Simulation summary

GGA-PBE gives ordered W0.5Mo0.5 (Cmmm) (ε_biax = -0.75% in the (010) plane) (remark: without LO-TO splitting) a highest phonon wavenumber at q = 0 (without LO–TO splitting) of 248 1/cm. GGA-PBE gives ordered In0.5Al0.5N (R-3m) (cell parameters taken from ScAlN2) a wavenumber of the lowest-lying optical phonon at the Brillouin zone centre (negative if imaginary) of 209.8 1/cm and an ε_∞ (isotropic average) of 6.915. WC gives ordered Mo0.5W0.5O3 (P4mm) (ε_biax = +2.4% in the (110) plane) a ⟨σ_∥⟩ (tension positive) of 8.438 GPa. GGA-PBEsol predicts that LiBi (P4/mmm) (remark: without LO-TO splitting) has a highest phonon wavenumber at q = 0 (without LO–TO splitting) of 270 1/cm. PET-MAD-S 1.6 (machine-learned potential) gives ordered Sn0.25Ge0.75 (P3m1) (remark: without LO-TO splitting) a highest phonon wavenumber at q = 0 (without LO–TO splitting) of 273 1/cm. AM05 predicts that Fe2PtNi5 (P4/mmm) has a density of electronic states g(E) within roughly 0.2 eV on either side of the Fermi level of 0.815 states/eV per atom, a spin polarization near E_F of -60.86 % and a maximum local spin moment of 2.915 μ_B. PET-OMAD-S (machine-learned potential) predicts that ordered AgI0.5Br0.5 (Imm2) has a formation energy of -0.31 eV per atom. r²SCAN gives Ba2RuPbO6 (P4/mmm) a magnetization M of 0.29 Bohr magnetons per atom. SevenNet-l3i5 (machine-learned potential) predicts that ordered W0.75Mo0.25 (P2/m) (under uniaxial strain of -1.5% in the [100] direction) has a cell volume per atom of 16.1 Å³/atom. GGA-PBEsol gives Ba2SnO4 (Pnma) (under 6 GPa) a cell parameter a of 7.598 Å, a cell parameter along the b axis of 5.914 Å, a lattice parameter c of 10.52 Å, a mass per unit volume of 6.426 g/cm³, an avg. NN distance r_NN of 2.093 Å and an average of the 4 shortest interatomic distances from the Sn site of 1.941 Å. Measurements on Ba2SnO4 (I4/mmm) find a density of 6.4 g/cm³ (nanostructure, experimental, nanocrystalline powder, hydrostatic in toluene). r²SCAN predicts that Pb3Be3S2Se4 (P4mm) has a mass per unit volume of 6.059 g/cm³, an avg. NN distance r_NN of 2.318 Å, a cell parameter a of 4.054 Å, a lattice parameter c of 17.15 Å and an average of the 6 shortest interatomic distances from the Be site of 2.693 Å. GGA-PBE predicts that SrPbTiSnO6 (R3m) (under uniaxial strain of +0.75% in the [0001] direction) (remark: doubtful) has an electron effective mass m* of 0.88 m_0. GGA-PBEsol gives Ca3TaO4 (Pm-3m) a cell volume per atom of 12.3 Å³/atom. r²SCAN+SOC gives double perovskite LiSr2ReO6 (Fm-3m) (under uniaxial strain of +2% in the [111] direction) a hole eff. mass (directional harmonic avg.) of 1.668 m_0, a ΔE vs. the undeformed cell of 2.613 meV per atom and a uniaxial stress (+ tensile, − compressive) of 3.427 GPa. GGA-PBE predicts that Fe2Co2PtNi (P4mm) (-2.4% biaxial strain in the (001) plane) has a cell parameter a of 2.800 Å, a lattice parameter c of 9.194 Å, a mass per unit volume of 11.13 g/cm³, an avg. NN distance r_NN of 2.456 Å, a smallest first-neighbour distance of iron of 2.406 Å and a d_max from Fe to its first coordination shell of 2.465 Å. GGA-PBEsol gives SnZnSSe (R3m) a computed band-gap energy of 0.38 eV. GGA-PBEsol gives AlB2N3 (P3m1) an ε_s of 9.1. SCAN predicts that ordered BaHf0.5Zr0.5O3 (P4/mmm) (remark: doubtful) has a hole eff. mass (directional harmonic avg.) of 1.266 m_0. PET-MAD-S 1.6 (machine-learned potential) gives ordered Hf0.75Zr0.25O2 (Pmm2) (under uniaxial strain of -0.5% in the [001] direction) a ΔE vs. the undeformed cell of 0.247 meV per atom and a uniaxial stress (+ tensile, − compressive) of -1.484 GPa. GGA-PBE gives zinc blende SiC (ε_biax = +0.5% in the (001) plane) a mass per unit volume of 3.150 g/cm³, an avg. NN distance r_NN of 1.901 Å, a smallest first-neighbour distance of carbon of 1.901 Å, a d_max from C to its first coordination shell of 1.901 Å and a relative change in the (001) interplanar spacing of -0.333 %. In experiments on unstrained SiC (β, F-43m), the density is 3.17 g/cm³ (whiskers). GGA-PBE predicts that MnFePdNi9 (P4mm) has a magnetization M of 1.01 Bohr magnetons per atom. GGA-PBE predicts that Si2GeO6 (C222) ((001) biaxial strain, ε_∥ = -2.4%, ε_⊥ = 0) has a ⟨σ_∥⟩ (tension positive) of -6.090 GPa. PET-OMat-S (machine-learned potential) gives Ti3AlC2 MAX phase (ε_biax = +1.5% in the (0001) plane) a cell volume per atom of 13.1 Å³/atom. GGA-PBE gives CoIrSi4 (P4/mmm) a mass per unit volume of 7.103 g/cm³, an avg. NN distance r_NN of 2.352 Å, a cell parameter a of 3.846 Å, a lattice parameter c of 5.745 Å and an average of the 8 shortest interatomic distances from the Ir site of 2.477 Å. PBE+D3(BJ) predicts that SbNbP2Cl2 (P-6m2) (under 2 GPa) has a density of electronic states g(E) within roughly 0.2 eV on either side of the Fermi level of 0.501 states/eV per atom. GGA-PBEsol gives KMnH3 (Pm-3m) (cell parameters taken from RbMnH3) a bulk elastic modulus of 34 GPa. GGA-PBEsol gives MnNi2In (Fm-3m) a computed band-gap energy of 0.00 eV. GGA-PBEsol gives NiCr2O4 (Fd-3m) a formation energy of -1.61 eV per atom. Measurements on it find a formation enthalpy of -1375.7 kJ/mol (cubic, 298 K). PET-OMat-S (machine-learned potential) gives CdSnPAs (R3m) a cell volume per atom of 28.3 Å³/atom. GGA-PBE gives ordered CsAuI1.5Cl1.5 (Fmm2) (under uniaxial strain of -2.4% in the [001] direction) a computed band-gap energy of 0.81 eV. MACE-MPA-0 (machine-learned potential) gives TaNbO5 (Pm) (under uniaxial strain of -1% in the [001] direction) a cell volume per atom of 14.3 Å³/atom. r²SCAN gives SiO2 (C2221) (under uniaxial strain of +1% in the [001] direction) a cell parameter a of 4.961 Å, a cell parameter along the b axis of 8.817 Å, a lattice parameter c of 8.288 Å, a mass per unit volume of 2.201 g/cm³, an avg. NN distance r_NN of 1.608 Å and a smallest first-neighbour distance of oxygen of 1.604 Å. Experimentally, SiO2 (C2221) has a = 5.034, b = 8.755, c = 8.212 Å (diffraction, on the paper's own axes). Experimentally, unstrained SiO2 (α-tridymite, C2221) has a density of 2.26 g/cm³ (natural mineral).